Simulation summary

- rhombohedral iron(III) selenide (R-3, no. 148): PBEsol+SOC magnetic moment 0.37 μB/atom
- tetragonal Co1 Mn2 Pt1 (P4/mmm, no. 123): OFR2 magnetic moment 2.20 μB/atom
- Fe2CoGe (F-43m), +2% uniaxial strain along [001]: PBEsol magnetic moment 1.26 μB/atom [measured: unstrained Fe2CoGe (F-43m): saturation moment per atom = 1.25 μB (polycrystal, 5 K, SQUID magnetometry at 5 T)]
- Co2Ag2Cu3 (R3m), at 6 GPa: TM magnetic moment 0.49 μB/atom
- Sr3Fe3Si2NbO14 (P321), spins 120° order: HSE06 magnetic moment 0.00 μB/atom
- hexagonal Bi2 Mn6 Ni1 (P-62m, no. 189): PBEsol+SOC (remark: not the ground state) magnetic moment 2.27 μB/atom
- monoclinic Cr1 Fe1 Ru2 Ta2 (C2/m, no. 12): MS-B86bl (remark: doubtful) magnetic moment 0.24 μB/atom
- orthorhombic As1 Mn3 (Cmcm, no. 63): PBEsol (remark: not the ground state) magnetic moment 0.68 μB/atom
- Mn4Co2SnSi (P-4m2), on the lattice of Mn4Co2SiGe: PBEsol magnetic moment 0.75 μB/atom
- orthorhombic Cl1 Cr2 I1 Se2 (Pmm2, no. 25), (001)-plane biaxial strain: +2%: r²SCAN+SOC magnetic moment 1.00 μB/atom
- rhombohedral Co1 Cr1 O6 Pr2 (R-3, no. 148): PBEsol magnetic moment 0.70 μB/atom
- rhombohedral Co3 Ni2 Pd2 (R3m, no. 160): r²SCAN+rVV10 magnetic moment 1.13 μB/atom
- rhombohedral Cr2 Hf2 N7 Ti3 (R3m, no. 160): PBEsol magnetic moment 0.29 μB/atom
- MnFeCo3Pd3 (P4mm): SCAN magnetic moment 1.63 μB/atom
- monoclinic Au1 Co1 Ir2 Y2 (C2/m, no. 12): HSE06 magnetic moment 0.35 μB/atom
- tetragonal Au2 Cr1 (I4/mmm, no. 139), uniaxial [001] strain of +1.2%: LDA magnetic moment 0.00 μB/atom
- tetragonal Mn1 O1 Y3 (P4/mbm, no. 127): PBEsol magnetic moment 0.52 μB/atom
- tetragonal iron antimonate (I4₁md, no. 109), (001)-plane biaxial strain: -2.4%: PBEsol magnetic moment 0.00 μB/atom
- rhombohedral Cu1 In2 O6 Pt1 (R3, no. 146): r²SCAN-L magnetic moment 0.10 μB/atom
- tetragonal Ni4 Rh1 (I4/mmm, no. 139), (001)-plane biaxial strain: +2%: r²SCAN magnetic moment 0.80 μB/atom
- trigonal Cl6 Li2 Re1 (P-31m, no. 162): HSE06 (remark: not the ground state) magnetic moment 0.33 μB/atom
- orthorhombic Co4 Ga3 Mn1 (Pmmm, no. 47): PBEsol magnetic moment 0.55 μB/atom
- tetragonal cerium fluorosulfide (P4/nmm, no. 129): OFR2 magnetic moment 0.32 μB/atom
- cubic Ni1 Pt7 (Fm-3m, no. 225), ferromagnetic: LDA magnetic moment 0.20 μB/atom